BaSrTi2O6 [Fm-3m], -0.75% uniaxial strain along [111] by GGA-PBE -> computed smallest direct gap 1.800 eV; vs experimental value: BaSrTi2O6 (alloy, Pm-3m): smallest direct gap = 3.96 eV (film, optical transmittance)
Al2InGaO6 [P-3m1], +2.25% uniaxial strain along [0001] by r²SCAN -> computed smallest direct gap 3.634 eV
YGaAlN3 [Imm2], at 4 GPa by r²SCAN -> computed smallest direct gap 2.163 eV
Sc2InN3 [I4/mmm] by GGA-PBEsol -> computed smallest direct gap 0.461 eV
HfZrS$_4$ [P$\bar{3}$m1], -0.8% uniaxial deformation along [1$\bar{1}$00] by HSE06@PBE -> computed smallest direct gap 2.571 eV
CsPbI3 [Pm-3m], on the lattice of CsPbBr3 by GW (G₀W₀@PBE) -> computed smallest direct gap 1.117 eV
HfZrSiO$_6$ [P3m1] by r2SCAN+rVV10 -> computed smallest direct gap 2.857 eV
BaCaTi$_2$O$_6$ [Amm2] by GLLB-SC -> computed smallest direct gap 4.713 eV
YTaO$_4$ [Cmmm] by r2SCAN0 -> computed smallest direct gap 5.393 eV; vs experimental value: YTaO4 (C2/c): band gap = 5.0 eV (transmittance)
Na$_4$SSe [P4/mmm], -2% equibiaxial strain in (001) by GW (G₀W₀@PBE) -> computed smallest direct gap 3.971 eV
YScIn$_2$N$_4$ [Cm], [001], [010] shear strain component = +1.5% by HSE -> computed smallest direct gap 2.307 eV
ZnHfP$_2$ [R3m], under 4 GPa by GGA-PBE -> computed smallest direct gap 1.470 eV
InGaO3 [R32], +1.2% biaxial strain in the (0001) plane by GGA-PBE -> computed smallest direct gap 1.478 eV; vs experimental value: unstrained InGaO3 (β-Ga2O3 type, C2/m): band gap = 3.3 eV (approximate)
BaHfN$_2$ [R3m] by HSE06@PBE -> computed smallest direct gap 3.360 eV; vs experimental value: BaHfN2 (P4/nmm): smallest direct gap = 2.18 eV (298 K, diffuse reflectance)
AgLaO2 [I41/amd], on the lattice of AgNdO2 by HSE03 -> computed smallest direct gap 2.606 eV
K4BeP2 [R-3m] by PBEsol+D3 -> computed smallest direct gap 1.224 eV